Calculated properties

When ordered PbS0.2Te0.8 (#12) is calculated with GGA-PBEsol, the harmonic mean of the directional hole effective masses is 0.106 m_0.
When YAl2Si2 (#164) is calculated with optB88-vdW, the density of states at the Fermi level is 0.322 states/eV per atom.
We ran GGA-PBE on Li2VFeGa (#64) and found that its net spin moment is 0.00 Bohr magnetons per atom.
When CaCd2Sb2 (#164) is calculated with HSE06@PBE (remark: doubtful: the step to a band edge, which was taken from another method's bands, may not hold here), the calculated band gap E_g is 0.53 eV.
We ran r²SCAN on Li2TaPO6 (#148) and found that its volume is 8.9 A^3/atom.
When La2FeAlO6 (#123) (at 6 GPa) is calculated with rSCAN (remark: doubtful), the net spin moment is 0.46 Bohr magnetons per atom.
When rutile MgF2 (P42/mnm) is calculated with PBE+U, the calculated E_g^dir is 6.550 eV. Experiment gives MgF2 (P42/mnm) a band gap of 12.0 eV.
We ran GGA-PBE on Ta3Co8Al (#160) (at 5 GPa) and found that its volume change is -2.084 %.
When B1 RbH is calculated with HSE06@PBE, the calculated E_g^dir is 3.820 eV. In experiments on it, the optical gap is 4.91 eV (at an unstated temperature, by optical transmission).
We ran HSEsol on CdIn2Se4 (#5) and found that its calculated band gap E_g is 1.69 eV. In experiments on CdIn2Se4 (α, P-42m), the band gap is 1.55 eV (indirect, photoconductivity).
We ran DFT-LDA on Zr2Ti4NbN7 (#166) (at 3 GPa) and found that its volume is 9.9 A^3/atom.
We ran GGA-PBEsol on AuAlO2 (R-3m) and found that its ΔE_f is -1.94 eV/atom.
When tetragonal BaNi2As2 (I4/mmm) (+2.25% biaxial strain in the (001) plane, other dimensions held) is calculated with MACE-MPA-0 (machine-learned potential), the strain energy per atom is 8.193 meV per atom and the mean biaxial stress (tension positive) is 2.725 GPa.
When ordered Zr0.4Hf0.6N (#139) is calculated with AM05 (remark: doubtful: it includes the strain energy of another functional's geometry), the ΔE_f is -2.07 eV/atom.
When AlB3N3P (#25) is calculated with PBE+D3(BJ), the lattice parameter a is 2.796 Å, the length of lattice vector b is 6.553 Å, the c-axis lattice parameter is 5.009 Å, the mass per unit volume is 2.395 g/cm^3 and the average nearest-neighbor distance is 1.549 Å.
We ran DFT-LDA on ordered Cd0.5Zn0.5Te (#160) (on the lattice of CdCrTe2) and found that its calculated E_g^dir is 0.614 eV.